| crystal | symmetry | case | functional | result | experiment |
|---|---|---|---|---|---|
| Nd2TeS2 | P-3m1 | (0001) surface | r²SCAN | surface energy 0.49 J/m2 | - |
| rhombohedral Cr<sub>3</sub>GeO<sub>6</sub> | R-3 | - | r2SCAN+U | largest atomic moment 2.42 μB; magnetisation 0.00 T; lead of parallel spins over the best other order -63 meV per magnetic atom | - |
| cubic RbCl | Pm-3m | - | r2SCAN+rVV10 | density 3.42 g/cm³; energy above competing phases -357 meV/atom; cohesive energy 3.35 eV/atom | RbCl (Fm-3m): cohesive energy = 3.3 eV per atom; RbCl (NaCl type, Fm-3m): density = 2.76 g/cm³ |
| tetragonal Li<sub>2</sub>MgZrO<sub>4</sub> | I-4m2 | - | r²SCAN | magnetic moment 0.00 μB/atom | - |
| tetragonal PuOI | P4/nmm | - | r2SCAN+rVV10 | volume 24.8 Å³/atom | volume = 24.97 Å³/atom (diffraction) |
| rhombohedral Y<sub>2</sub>NbReN<sub>6</sub> | R3 | - | HSE06 with spin-orbit coupling | calculated band gap 2.05 eV | - |
| rock-salt CdS | Fm-3m | - | r²SCAN | density 5.92 g/cm³; energy above competing phases 80 meV/atom; cohesive energy 2.74 eV/atom | CdS (P63mc): cohesive energy = 2.84 eV per atom (heats of formation); CdS (phase not stated): density = 4.82 g/cm³ (single crystal, hexagonal, class 6mm) |
| LiGdO2 | Pnma | - | HSE06 | formation energy -2.93 eV/atom | - |
| orthorhombic CdB<sub>2</sub>O<sub>4</sub> | Ama2 | - | r²SCAN | electronic permittivity by r2SCAN 3.40 | - |
| rhombohedral Li<sub>2</sub>SrCdN<sub>2</sub> | R-3m | - | r²SCAN | density 4.51 g/cm³; energy above competing phases 138 meV/atom; cohesive energy 2.95 eV/atom | - |
| delafossite KCeS<sub>2</sub> | - | - | r²SCAN | magnetic moment 0.25 μB/atom | - |
| triclinic SiI<sub>2</sub> | P-1 | - | rev-vdW-DF2 | calculated least direct gap 0.75 eV | - |
| orthorhombic TaW<sub>2</sub>Mo<sub>3</sub>P<sub>2</sub> | I222 | - | r²SCAN | density 12.62 g/cm³; energy above competing phases 77 meV/atom; cohesive energy 6.30 eV/atom; states at Fermi level 0.59 per eV per atom | - |
| tetragonal Tl<sub>7</sub>Fe<sub>2</sub>O<sub>2</sub>Cl<sub>8</sub> | I4/mmm | - | a learned potential, which relaxed it where DFT didn't | volume, as a learned potential alone relaxes it 24.22 Å³ per atom; formation energy, as a learned potential alone relaxes it -1.161 eV per atom; energy above rivals, as a learned potential alone relaxes it 35 meV per atom | - |
| Ca2H(BH4)3 | Cm | - | r²SCAN | magnetic moment 0.00 μB/atom | - |
| CaSn2Cl6 | Amm2 | - | r²SCAN | formation energy -1.66 eV/atom | - |